crystal  symmetry  case  method  remark  result  expt.
K2Ag2SeTe  P4mm  -  r²SCAN  -  V/N 28 Å³ per atom  -
InGaAl2N4  P-42m  (100)-plane biaxial strain: +1.5%  PBE+D3(BJ)  -  calculated minimum direct band gap 1.919 eV  -
LaCrO3 (lanthanum chromite)  Pm-3m  -  PBE  not the ground state  maximum site-projected spin moment 2.816 μ_B  LaCrO3 (Pnma): ordered moment = 2.8 μB (powder, for Cr, neutron diffraction)
GaAl2B2N5  R3m  -1.2% [0001] uniaxial strain  SevenNet-l3i5 (machine-learned potential)  -  ΔE vs. the undeformed cell 2.150 meV per atom; uniaxial stress (tension positive) -6.398 GPa  -
half-Heusler lithium zinc phosphide  -  -  CHGNet 0.3.0 (machine-learned potential)  -  lowest optical phonon frequency at Γ (imaginary shown as negative) 167.8 1/cm  -
Na3AgS2  Ibam  (001)-plane biaxial strain: +0.5%  PBEsol  -  low-frequency dielectric constant 7  -
Al2B2N3As  P3m1  -  PBEsol  -  E_f -0.7 eV per atom  -
SnHfO3  R-3  -  LDA  -  conduction-band effective mass 1.09 m_e  -
MnB2 (manganese diboride)  P6/mmm  (11-20)-plane biaxial strain: -2.4%  PBE  not the ground state  lattice parameter along the a axis 2.939 Å; lattice constant c 2.862 Å; theoretical density 5.835 g/cm^3; avg. NN distance r_NN 1.864 Å; shortest Mn–X distance (X in the first shell) 2.203 Å; longest center-to-vertex distance in the Mn coordination polyhedron 2.246 Å  unstrained MnB2 (hexagonal, P6/mmm): a = 3.009, c = 3.037 Å, density = 5.3 g/cm³ (298 K)
VMoCl4  P2/m  -  LDA  -  density of electronic states g(E) within roughly 0.2 eV on either side of the Fermi level 0.533 states/eV per atom; spin polarisation of the electronic states near the Fermi level 40.42 %; maximum site-projected spin moment 1.551 μ_B  -
Mo4Se3Te5  Pm  -3% biaxial strain in the (001) plane  rev-vdW-DF2  -  mean in-plane stress (negative in compression) -5.715 GPa  -
TlGaTe2  I4/mcm  -4.5% uniaxial strain along [001]  PBE  -  V/N 32 Å³ per atom  unstrained TlGaTe2 (I4/mcm): volume = 30.48 Å³/atom (diffraction)
GaAlNSb  Pmc21  -  PBE  -  V/N 19 Å³ per atom  -
Lu3ZrP4  Pm-3m  -  PBE  -  E_f -1.5 eV per atom  -
Fe3Co2Mn  P-3m1  +1.5% biaxial strain in the (0001) plane  LAK  -  magnetization M 2.5 μB/atom  -
AgCu3Ni2Sn2  Pmm2  -0.75% [100] uniaxial strain  r²SCAN  -  lattice parameter along the a axis 3.980 Å; b-axis length 4.014 Å; lattice constant c 7.149 Å; theoretical density 9.498 g/cm^3; avg. NN distance r_NN 2.635 Å; shortest Ag–X distance (X in the first shell) 2.729 Å  -
Al6P5As  C222  -  WC  -  V/N 21 Å³ per atom  -
Ti2Si3C5  P3m1  -  MACE-MPA-0 (machine-learned potential)  -  lowest optical phonon frequency at Γ (imaginary shown as negative) 94.93 1/cm  -
YSc2In3N6  C2/m  +0.8% [010] uniaxial strain  PET-OMAD-S (machine-learned potential)  -  ΔE vs. the undeformed cell 0.687 meV per atom; uniaxial stress (tension positive) 2.082 GPa  -
GeSiN2O  P1  ordered P1 structure with 52% unlike-atom pairs  SevenNet-0 (machine-learned potential)  -  V/N 13 Å³ per atom  -
γ-titanium monohydride  P42/mmc  (001)-plane biaxial strain: -1.2%  r²SCAN  -  ⟨v_F⟩ 2.782 10⁵ m/s; ΔE vs. the undeformed cell 1.895 meV per atom; mean in-plane stress (negative in compression) -2.448 GPa  -
CuPt-ordered Ga2SbAs  R3m  -  BLYP  doubtful  density of electronic states g(E) within roughly 0.2 eV on either side of the Fermi level 0.048 states/eV per atom  -
Au3Sb  P-6m2  -  PET-OMat-S (machine-learned potential)  -  total energy with respect to the Pmm2 structure 82.46 meV per atom  -
α-iron(III) fluoride  -  -  r²SCAN  -  calculated band gap 3.1 eV  -
HfTiZr2S8  C2/m  -  HSE06  -  calculated minimum direct band gap 0.879 eV  -
SnGeO4  Cmmm  +4.5% [100] uniaxial strain  rigid-ion Morse (force field)  -  V/N 11 Å³ per atom  -
Gd3CeO4  Amm2  at a pressure of 15 GPa  PBE  -  DOS at the Fermi level 0.781 states/eV per atom; spin polarisation of the electronic states near the Fermi level -22.08 %; maximum site-projected spin moment 6.795 μ_B  -
HfZrNb2Se8  P2/m  -  PBE  -  theoretical density 6.854 g/cm^3; avg. NN distance r_NN 2.727 Å; lattice parameter along the a axis 8.294 Å; b-axis length 3.950 Å; lattice constant c 8.430 Å; interaxial angle β in the conventional cell 107.5 deg  -
FeAsS (iron arsenic sulfide)  P21/c  -  PBEsol  -  conduction-band effective mass 2.72 m_e  -
KLaZr2O6  Amm2  -  PBE  -  V/N 14 Å³ per atom  -
K2SnBrClI4  I4mm  -  PBE  -  E_f -1.1 eV per atom  -
TaSiC2  P3m1  ordered P3m1 structure with 25% unlike-atom pairs  PBE  -  V/N 12 Å³ per atom  -